Simulation summary

1. ZrSn3Se8 [P2/m]: hybrid DFT (HSE06) (remark: doubtful: it includes the strain energy of another functional's geometry) formation enthalpy -0.59 eV/atom
2. Rb2CsKAg4Te4 [C2/m]: AM05 average electron effective mass 0.07 m_0
3. SrCuSeF [P4/nmm, tetragonal], under uniaxial strain of -1% in the [110] direction: HISS average volume per atom 18.3 Å³ per atom; vs expt.: unstrained SrCuSeF (P4/nmm): volume = 18.25 Å³/atom (diffraction)
4. Ba₃HfTi₂P₆ [C2/m, monoclinic]: DFT (LDA) (remark: doubtful: it includes the strain energy of another functional's geometry) enthalpy of mixing ΔH_mix from the R3̄m end members BaTiP₂ and BaHfP₂ 8.209 meV per atom
5. BeGePAs [I2₁2₁2₁, orthorhombic]: DFT (LDA) hole eff. mass (directional harmonic avg.) 0.214 m_0
6. ZnCd2O3 [Cc]: DFT (r2SCAN) formation enthalpy -1.31 eV/atom
7. KClF₂ [R3̄m, rhombohedral]: PET-MAD-S 1.6 (machine-learned potential) lowest zone-centre optic mode frequency (negative when imaginary) 83.69 1/cm
8. LaAgZnGa₂ [I4̄m2, tetragonal]: DFT (LDA) electronic density of states near the Fermi level (within about 0.2 eV) 0.373 states/eV per atom
9. Pb₃SnSeTe₃ [P4/mmm, tetragonal]: GFN1-xTB (tight binding) C44 16.97 GPa, Poisson's ratio (Hill) 0.279, polycrystalline longitudinal elastic wave velocity vl 4.312 km s⁻¹, S-wave velocity of the polycrystalline material 2.387 km s⁻¹, elastic Debye temperature θD 261.0 K
10. Pb₂BiInS₅ [Cmc2₁, orthorhombic], in the unit cell of Ba₂BiInS₅: DFT (PBEsol) (remark: without LO-TO splitting) top zone-centre optical mode 325 1/cm
11. RbIF6 [R-3]: hybrid DFT (HSE06) computed minimum direct band gap 5.063 eV
12. Y₃Ge₂ [R3̄m, rhombohedral]: HSE06+D3(BJ) formation enthalpy -0.60 eV/atom
13. RbNa₂Sc₃Se₆ [Cm, monoclinic]: hybrid DFT (HSE06) lowest zone-centre optic mode frequency (negative when imaginary) 77.43 1/cm
14. trigonal Se: r²SCAN+D3(BJ) average volume per atom 27.1 Å³ per atom; vs expt.: volume = 26.10 Å³/atom (diffraction)
15. LaAlGe [P-6m2]: RPA@r²SCAN (remark: doubtful: it includes the strain energy of another functional's geometry) formation enthalpy -0.77 eV/atom
16. Sc₃Al₄Ge₂ [P6̄2m, hexagonal], in the unit cell of Y₃Al₄Ge₂: DFT (r2SCAN) average distance from each atom to its closest neighbor 2.754 Å, average distance from the Sc site to its 11 nearest neighbors 3.123 Å